Compound, Space group, Case, Method, Cell volume per atom [Å³/atom], lab value
Cd3S2Se, "P-3m1, no. 164", -, MACE-MPA-0 (machine-learned potential), 21.8, -
Cr2MoO9, "Cmmm, no. 65", -, GGA-PBE, 13.6, -
iridium monosilicide (IrSi), "P213, no. 198", -, WC, 13.3, IrSi (Pnma): volume 13.99 Å³/atom (diffraction)
sodium lanthanum oxide (NaLaO2), "R-3m, no. 166", -, GGA-PBEsol, 15.9, -
Al5P4As, I-4, -, PBE+D3(BJ), 20.7, -
CoIr3, "Cmmm, no. 65", biaxially strained by +2.25% in the (001) plane, GGA-PBEsol, 13.7, -
CaMgCuS3, P-62m, -, PET-MAD-S 1.6 (machine-learned potential), 20.7, -
chalcopyrite CuInSe2, I-42d, +3% biaxial strain in the (001) plane, SevenNet-l3i5 (machine-learned potential), 25.9, unstrained CuInSe2 (I-42d): volume 24.29 Å³/atom (diffraction)